When Ga1 In1 Te5 (space group I4̄) is calculated with PET-OMat-S (machine-learned potential), the mean atomic volume is 36 Å³ per atom.

When B1 Ni2 (space group I4/mcm) is calculated with DFT-r2SCAN, the mean atomic volume is 9 Å³ per atom. Experiment gives it a volume of 8.82 Å³/atom (diffraction).